Calculated properties

| Formula | Space group | System | Functional | Result | experiment |
|---|---|---|---|---|---|
| CsAsF₆ (caesium hexafluoroarsenate) | No. 148 | in the unit cell of RbAsF₆ | PBEsol | lowest zone-center optical phonon frequency (negative if imaginary) 80.32 cm-1; ε∞ (isotropic average) 2.208; long-wavelength index of refraction (isotropic average) 1.486; refractive index difference ne − no 0.017 | - |
| nitratine (nitrate of soda) | - | (0001) in-plane biaxial strain of -2% | PET-MAD-S 1.6 (machine-learned potential) | average volume per atom 12 A^3/atom | unstrained NaNO3 (R-3c): volume = 12.50 Å³/atom (diffraction) |